First-principles data

r2SCAN+rVV10 predicts that CoFeO3 (R-3) has a computed E_gap of 1.21 eV. r2SCAN meta-GGA predicts that NaBa4CuO4(CO3)2 (I-42m, tetragonal) has a net magnetization of 0.00 Bohr magnetons per atom. r2SCAN meta-GGA predicts that MgAu3 (Pmmn, orthorhombic) has a formation enthalpy of -0.40 eV atom⁻¹. r2SCAN+U gives Mn2FeCl6 (P-31m, trigonal) (remark: the magnetic order is undecided) a net magnetization of 1.56 Bohr magnetons per atom. HSE06 hybrid DFT predicts that lithium aluminum disulfide (I-42d, tetragonal) has a computed direct band gap of 4.56 eV. HSE06 hybrid DFT gives TiBAsO6 (P1, triclinic) a formation enthalpy of -2.20 eV atom⁻¹. HSE06 hybrid DFT gives Li2S (Pnma) a computed E_gap of 4.94 eV. r2SCAN meta-GGA gives chromium diboride (R-3m, rhombohedral) a shear elastic modulus of 252 GPa and a modulus of elasticity of 585 GPa. When CrB2 (P6/mmm) is measured, the shear modulus is 175 GPa (single crystal, 300 K, rectangular parallelepiped resonance) and the Young's modulus is 540 GPa. r2SCAN meta-GGA predicts that LaCo3 (P63/mmc, hexagonal) has a computed E_gap of 0.00 eV. PBEsol+DMFT at 600 K, paramagnetic predicts that Na6PdI8 (I4/mmm, tetragonal) has a largest single-axis instantaneous local moment from dynamical mean-field theory of 0.74 μ_B, a largest long-lived local moment along one axis in paramagnetic DMFT of 0.0 μ_B and a DMFT band gap in the paramagnetic phase of 1.2 eV. r2SCAN meta-GGA predicts that C14 VBe2 (P63/mmc, hexagonal) (no spin) has a density of 3.97 g/cm3, an atomization energy per atom of 4.33 eV atom⁻¹ and an electronic DOS g(EF) of 0.479 per eV per atom. In experiments on VBe2 (P63/mmc), the density is 3.8 g/cm³. r2SCAN meta-GGA predicts that silver(II,III) oxide (Fm-3m, cubic) has an average volume per atom of 16.3 Å³ per atom. As measured, Ag3O4 (P21/c) has a volume of 12.84 Å³/atom (diffraction).